{"formula": "InGa3Se2S2", "sg": "P3m1, no. 156", "xc": "HSE06 hybrid DFT", "theoretical largest energy gap near the Fermi level [eV]": 1.573, "theoretical occupied-unoccupied gap [eV]": 1.573}
{"formula": "ScInN2", "sg": "Pmn21, no. 31", "xc": "r2SCAN+D3(BJ)-ATM", "theoretical largest energy gap near the Fermi level [eV]": 1.871, "theoretical occupied-unoccupied gap [eV]": 1.871}
{"formula": "CsK3Br4", "sg": "Im-3m, no. 229", "xc": "r2SCAN meta-GGA", "theoretical largest energy gap near the Fermi level [eV]": 4.546, "theoretical occupied-unoccupied gap [eV]": 4.546}
{"formula": "willemite-II Si3N4", "sg": "I-43d, no. 220", "experimental value": "Si3N4 (amorphous): band gap = 5.0 eV (298 K)", "xc": "RPBE", "theoretical largest energy gap near the Fermi level [eV]": 4.062, "theoretical occupied-unoccupied gap [eV]": 4.062}
{"formula": "MgCd2ZnO4", "sg": "P3m1, no. 156", "case": "Li(Mg), 1 in 4", "xc": "DFT (PBEsol)", "theoretical largest energy gap near the Fermi level [eV]": 0.552, "theoretical occupied-unoccupied gap [eV]": 0.000}
{"formula": "MgZnO2", "sg": "R-3m, no. 166", "case": "neutral Li(i), 28-atom cell", "experimental value": "Mg0.5Zn0.5O (alloy): band gap = 4.5 eV (film, metastable solid solution)", "xc": "LDA (VWN)", "theoretical largest energy gap near the Fermi level [eV]": 2.587, "theoretical occupied-unoccupied gap [eV]": 0.000}
{"formula": "La2YLuO6", "sg": "P3m1, no. 156", "xc": "HSE06@PBE", "theoretical largest energy gap near the Fermi level [eV]": 5.933, "theoretical occupied-unoccupied gap [eV]": 5.933}
{"formula": "kieserite-type MgH2SeO5", "sg": "C2/c, no. 15", "case": "Zn(Mg), 1 in 4", "xc": "HSE06@PBE", "theoretical largest energy gap near the Fermi level [eV]": 5.551, "theoretical occupied-unoccupied gap [eV]": 5.551}
{"formula": "W3MoSe4Te4", "sg": "P3m1, no. 156", "xc": "rev-vdW-DF2", "theoretical largest energy gap near the Fermi level [eV]": 0.485, "theoretical occupied-unoccupied gap [eV]": 0.485}
{"formula": "Ba2SrTi3O9", "sg": "Pm, no. 6", "xc": "r2SCAN+D3(BJ)-ATM", "theoretical largest energy gap near the Fermi level [eV]": 2.552, "theoretical occupied-unoccupied gap [eV]": 2.552}
{"formula": "SnGeSeTe", "sg": "R3m, no. 160", "case": "neutral v(Ge), 28-atom cell", "xc": "HSE06 hybrid DFT", "theoretical largest energy gap near the Fermi level [eV]": 0.771, "theoretical occupied-unoccupied gap [eV]": 0.000}
{"formula": "SrZn2P2", "sg": "P-3m1, no. 164", "case": "As(P), 1 in 12", "experimental value": "undoped SrZn2P2 (P-3m1): band gap = 1.7 eV (powder, diffuse reflectance)", "xc": "GLLB-SC", "theoretical largest energy gap near the Fermi level [eV]": 1.413, "theoretical occupied-unoccupied gap [eV]": 1.413}
{"formula": "Cs2CuNbSe4", "sg": "Fddd, no. 70", "xc": "DFT (PBE)", "theoretical largest energy gap near the Fermi level [eV]": 1.717, "theoretical occupied-unoccupied gap [eV]": 1.717}
{"formula": "InGaSSe", "case": "two-dimensional crystal", "xc": "vdW-DF-C09", "theoretical largest energy gap near the Fermi level [eV]": 1.856, "theoretical occupied-unoccupied gap [eV]": 1.856}
{"formula": "InFe3O6", "sg": "R3, no. 146", "xc": "PBE+U", "theoretical largest energy gap near the Fermi level [eV]": 1.853, "theoretical occupied-unoccupied gap [eV]": 1.853}
{"formula": "orthorhombic MgSiN2", "experimental value": "band gap = 5.6 eV (wurtzite-type superstructure, orthorhombic, powder, X-ray absorption and emission spectroscopy)", "xc": "PBE0@PBE", "theoretical largest energy gap near the Fermi level [eV]": 6.182, "theoretical occupied-unoccupied gap [eV]": 6.182}
{"formula": "MnNiF4", "sg": "Cmmm, no. 65", "case": "neutral Mn(Ni), 24-atom cell", "xc": "DFT (PBEsol)", "remark": "doubtful", "theoretical largest energy gap near the Fermi level [eV]": 0.741}
{"formula": "CdZnSeTe", "sg": "P3m1, no. 156", "xc": "PBE0", "theoretical largest energy gap near the Fermi level [eV]": 1.602, "theoretical occupied-unoccupied gap [eV]": 1.602}
{"formula": "CuAu-ordered AlGaAs2", "sg": "P-4m2, no. 115", "xc": "DFT (PBE)", "theoretical largest energy gap near the Fermi level [eV]": 0.864, "theoretical occupied-unoccupied gap [eV]": 0.864}
{"formula": "NaCl-type CsCl", "case": "Te(Cl), 1 in 16", "experimental value": "undoped CsCl (CsCl type, Pm-3m): band gap = 8.3 eV (mostly low-temperature values)", "xc": "DFT (PBE)", "theoretical largest energy gap near the Fermi level [eV]": 3.217, "theoretical occupied-unoccupied gap [eV]": 0.000}
{"formula": "MgGe2Br6", "sg": "P-3m1, no. 164", "xc": "HSE06@PBE", "theoretical largest energy gap near the Fermi level [eV]": 3.129, "theoretical occupied-unoccupied gap [eV]": 3.129}
{"formula": "Pb2ZrTiO6", "sg": "Pmm2, no. 25", "xc": "HSEsol", "theoretical largest energy gap near the Fermi level [eV]": 3.667, "theoretical occupied-unoccupied gap [eV]": 3.667}
{"formula": "Ga5Al2Sb7", "sg": "Imm2, no. 44", "xc": "DFT (PBEsol)", "theoretical largest energy gap near the Fermi level [eV]": 0.348, "theoretical occupied-unoccupied gap [eV]": 0.348}
{"formula": "wurtzite AlP", "sg": "P63mc", "case": "neutral Al-on-P antisite, 36-atom cell", "experimental value": "undoped AlP (zincblende, F-43m): band gap = 2.45 eV (298 K, indirect)", "xc": "DFT-LDA", "remark": "doubtful: the moment doesn't fit the electron count, so bands are partly filled on this k-mesh", "theoretical largest energy gap near the Fermi level [eV]": 0.776, "theoretical occupied-unoccupied gap [eV]": 0.000}